Computed values

crystal & space group & case & method & remark & result & observed \\
\hline
ordered Mg₀.₈Cd₀.₂S & No. 160 & in the Mg₄CdSe₅ lattice & r2SCAN meta-GGA & - & theoretical minimum direct band gap 2.420 eV & - \\
ordered TaSi₀.₇₅Ge₀.₂₅S & No. 121 & - & SCAN & - & near-Fermi-level density of states (DOS, window half-width ≈ 0.4 eV) 0.384 states/eV per atom & - \\
SnGeSi4 & Imm2 & - & GGA-PBEsol & - & shear modulus (VRH average) 49.95 GPa; Young's modulus (Voigt–Reuss–Hill average) 123.3 GPa; Poisson's ratio νH in the Hill approximation 0.235; Vickers hardness (empirical model) 7.542 GPa; longitudinal sound velocity vl (polycrystalline) 6.222 km s⁻¹ & - \\
ordered CaAl₁.₅Ga₀.₅Te₄ & No. 6 & - & PBEsol+D3 & doubtful: it includes the strain energy of another functional's geometry & formation energy -0.71 eV atom⁻¹ & - \\
SnKClI₂ & No. 11 & - & rVV10 & - & formation energy -1.39 eV atom⁻¹ & - \\
rhombohedral Al₄C₃ & No. 166 & -2% equibiaxial strain in (101̄0) & GGA-PBEsol & without LO-TO splitting & maximum zone-center phonon frequency (no LO-TO splitting) 907 cm^-1 & Al4C3 (R-3m): highest zone-centre phonon 864 cm⁻¹ (the highest of six Raman-active modes, at room temperature, by Raman spectroscopy, on a powder) \\
CdSiF₆ & No. 148 & - & GGA-PBEsol & - & bulk modulus K 22 GPa & - \\
Ti2MoPd & Fm-3m & - & r2SCAN meta-GGA & - & near-Fermi-level density of states (DOS, window half-width ≈ 0.2 eV) 0.408 states/eV per atom; average Fermi velocity 3.821 10⁵ m/s; shear modulus (VRH average) 79.58 GPa; Young's modulus (Voigt–Reuss–Hill average) 208.7 GPa; elastic tensor component C11 323.0 GPa; elastic tensor component C12 115.3 GPa & - \\
Fe₂Sb₂O₇ & No. 12 & - & r2SCAN meta-GGA & not the ground state; without LO-TO splitting & maximum zone-center phonon frequency (no LO-TO splitting) 885 cm^-1 & - \\
Ba2GeSe4 & P21/m & - & GGA-PBEsol & - & formation energy -1.37 eV atom⁻¹ & - \\
Ga₂CuIr₂CoTi₂ & No. 115 & - & r2SCAN meta-GGA & - & total magnetic moment per atom 0.17 μB/atom & - \\
ordered Mg₀.₅Hg₀.₅Se & No. 8 & - & SevenNet-0 (machine-learned potential) & - & average volume per atom 28.9 Å3/atom & - \\
Au₅Pt₃ & No. 166 & - & DFT-LDA & doubtful & near-Fermi-level density of states (DOS, window half-width ≈ 0.2 eV) 0.487 states/eV per atom & - \\
HfVSi2O7 & C2 & - & HSE06 hybrid DFT & - & largest atomic spin magnetic moment 2.436 μB & - \\
Au2InGaSe2Te2 & C2 & - & BLYP+U & - & theoretical band gap Eg 0.19 eV & - \\
AgNi₇ & No. 225 & - & GGA-PBEsol & - & average volume per atom 11.2 Å3/atom & - \\
Al₅Mo₃ & No. 42 & in the Ti₃Al₅ lattice & SCAN & - & near-Fermi-level density of states (DOS, window half-width ≈ 0.2 eV) 0.444 states/eV per atom & - \\
cubic ZnS & - & - & PET-OMat-S+D3(BJ) (machine-learned potential) & - & average volume per atom 19.5 Å3/atom & volume 19.09 Å³/atom (diffraction) \\
ordered In₀.₅Ga₀.₅As₀.₂₅Sb₀.₇₅ & No. 25 & - & DFT-LDA & - & average volume per atom 29.2 Å3/atom & - \\
LiScC & F-43m & -1% uniaxial strain along [111] & GGA-PBEsol & without LO-TO splitting & maximum zone-center phonon frequency (no LO-TO splitting) 527 cm^-1 & - \\
InAu₂LaO₄ & No. 164 & - & GGA-PBEsol & - & average volume per atom 17.0 Å3/atom & - \\
ZnSnSrSb₂ & No. 36 & - & r2SCAN meta-GGA & doubtful: it relaxed to a cell whose proportions differ from the given one's by over 8% & bulk modulus K 36 GPa & - \\
Pb5Sn3Se8 & R-3m & - & HSE06 hybrid DFT & - & theoretical band gap Eg 0.22 eV & - \\
TaMoCN & P-3m1 & - & r2SCAN meta-GGA & - & near-Fermi-level density of states (DOS, window half-width ≈ 0.2 eV) 0.229 states/eV per atom & - \\